DFT results

1. intermetallic Rh12TiAl3 in #42: r²SCAN volume 13.8 Å³/atom
2. Sr10TeSSe8 in Cmmm: HSE06 volume 31.2 Å³/atom
3. cobalt rhodium zinc boride (Co7RhZn4B4) in #1: r²SCAN volume 10.1 Å³/atom
4. black phosphorus in #64: LDA volume 17.7 Å³/atom [expt.: volume = 19.03 Å³/atom (293 K, diffraction)]
5. Cd4HgS4Se in R3m: r2SCAN+D3(BJ) volume 25.8 Å³/atom
6. ordered PtSn0.5Ge0.5Se in #4: PET-OMat-S (machine-learned potential) volume 20.3 Å³/atom
7. SiTe (silicon monotelluride) in #36: SevenNet-l3i5+D3(BJ) (machine-learned potential) (remark: doubtful) volume 27.7 Å³/atom
8. intermetallic LaCoIr in #74: MACE-MPA-0 (machine-learned potential) volume 18.0 Å³/atom
9. yttrium copper telluride (Y2Cu2Te) in #187: r²SCAN volume 23.2 Å³/atom
10. MgBi2Te4 in R-3m: r2SCAN+rVV10 volume 32.5 Å³/atom
11. intermetallic Au3AgSn3 in #148: HSEsol volume 22.7 Å³/atom
12. BP (boron phosphide) in #42: GFN1-xTB (tight binding) volume 16.0 Å³/atom [expt.: BP (F-43m): volume = 11.68 Å³/atom (diffraction)]
13. ordered Sn0.5Si1.5S3 in #146: rev-vdW-DF2 volume 21.3 Å³/atom
14. SrRh2Sn2 in I4/mmm: PET-OMAD-S (machine-learned potential) volume 22.0 Å³/atom
15. intermetallic MoAl in #129: TM volume 15.1 Å³/atom
16. LiNbO2 (lithium niobite) in #160: r²SCAN volume 9.6 Å³/atom [expt.: LiNbO2 (P63/mmc): volume = 9.66 Å³/atom (diffraction)]
17. SnGe2Te6 in #15: r²SCAN volume 34.1 Å³/atom
18. potassium silver arsenide (K3Ag3As2) in #166: LDA volume 25.2 Å³/atom [expt.: volume = 27.64 Å³/atom (diffraction)]
19. lanthanum rhodium arsenide (La2RhAs2) in #194: PBEsol volume 24.2 Å³/atom
20. hafnium nickel germanide (Hf8Ni3Ge) in #89: r²SCAN volume 18.1 Å³/atom
21. SrAu3Si2 in C2/m: r²SCAN volume 20.1 Å³/atom
22. intermetallic MoRh2Cu in #139: HSE06 volume 13.5 Å³/atom
23. intermetallic Au4Ga3 in #42: r²SCAN volume 17.4 Å³/atom
24. ZnAlSbTe in #8: SCAN+rVV10 volume 28.6 Å³/atom